[AM05] Ta5Ge3 in I4/mcm: E_form = -0.44 eV/atom
[HSE06+D3] Ag8SnSe6 in Pmn21 (remark: it relaxed far from the starting structure): E_form = -0.20 eV/atom [experiment: formation enthalpy = -320.4 kJ/mol (EMF with Ag4RbI5 solid electrolyte)]
[optB88-vdW] LuCd4O(BO3)3 in Cm: E_form = -2.22 eV/atom
[RPBE] K3Cr2P3S12 in P2_1/c (remark: it relaxed far from the starting structure): E_form = -0.72 eV/atom
[revTPSS] brownmillerite-type Sr2Co2O5 in Ima2: E_form = -1.81 eV/atom
[HSEsol] ZnB12O14(OH)10 in P2_1/c: E_form = -2.10 eV/atom
[SCAN] aragonite-type SrCO3: E_form = -2.49 eV/atom [experiment: formation enthalpy = -290 kcal/mol (298 K)]
[PBE0] B2 LuIr: E_form = -1.04 eV/atom [experiment: formation enthalpy = -171 kJ/mol (298 K, high temperature calorimetry)]